First-principles data

| Compound | Symmetry | System | Theory | Remark | Result | lab value |
|---|---|---|---|---|---|---|
| tetragonal KAgC2 | P4/mmm | -2.25% biaxial strain in the (110) plane, other dimensions held | HISS | without LO-TO splitting | highest Γ-point phonon frequency 2175 cm^-1 | unstrained KAgC2 (P4/mmm): highest zone-centre phonon = 1963 cm⁻¹ (Raman) |
| beta-CuCNS | P63mc | - | RS-DDH | doubtful: the result may owe much to the strain of another method's geometry | computed band gap E_g 3.6 eV | band gap = 3.6 eV |
| ZrTaC | P21/m | - | SevenNet-0 (machine-learned potential) | - | lowest ω_opt(Γ) (< 0 if imaginary) 116.3 cm^-1 | - |
| trigonal Sc2MnOs2Sn | P-3m1 | - | AM05 | doubtful: it includes the strain energy of another functional's geometry | formation energy from the elements -0.1 eV/atom | - |
| tetragonal ordered Hf0.5Ti0.5Al | P4/mmm | +4.5% shear strain between [001] and [110] | r2SCAN | - | lowest ω_opt(Γ) (< 0 if imaginary) 208.9 cm^-1 | - |
| tetragonal ZrTiTa2Si2 | P4mm | - | WC | - | density of states within about 0.2 eV of the Fermi energy 0.476 states/eV per atom | - |
| orthorhombic TiGeSi | Cmmm | - | r2SCAN | - | ρ_calc 5.449 g/cm³; ⟨d_NN⟩ 2.683 Å; lattice parameter along the a axis 4.656 Å; b-axis length 8.414 Å; lattice parameter c 4.623 Å; average Ti-site bond length (10 nearest neighbors) 2.731 Å | - |
| hexagonal Mo4ZnGaC2 | P-6m2 | - | HSE06 | - | computed band gap E_g 0.0 eV | - |
| cubic LaNi4In | F-43m | - | r2SCAN | - | formation energy from the elements -0.3 eV/atom | - |
| cubic Mo6PtGa | Pm-3 | - | PBEsol | doubtful | density of states within about 0.2 eV of the Fermi energy 0.689 states/eV per atom | - |
| Te3SeO8 | C2 | - | PBEsol | - | compression modulus 38 GPa | - |
| orthorhombic Zr5Al | Cmmm | - | AM05 | - | computed band gap E_g 0.0 eV | - |
| monoclinic Sc2InP | C2/m | - | PET-OMat-S (machine-learned potential) | - | cell volume per atom 22 Å³ per atom | - |
| tetragonal TaFePtPd | I-4m2 | +2% biaxial strain in the (001) plane, other dimensions held | PBEsol+DMFT | - | max. long-lived d moment (PM state) 2.044 Bohr magnetons; largest unscreened (instantaneous) d-shell local moment 2.443 Bohr magnetons | - |
| K3Ga3S3Te2Se | P31m | - | LDA | - | density of states within about 0.4 eV of the Fermi energy 0.782 states/eV per atom | - |
| orthorhombic W2IrPt | Cmmm | - | rSCAN | doubtful: it includes the strain energy of another functional's geometry | formation energy from the elements -0.2 eV/atom | - |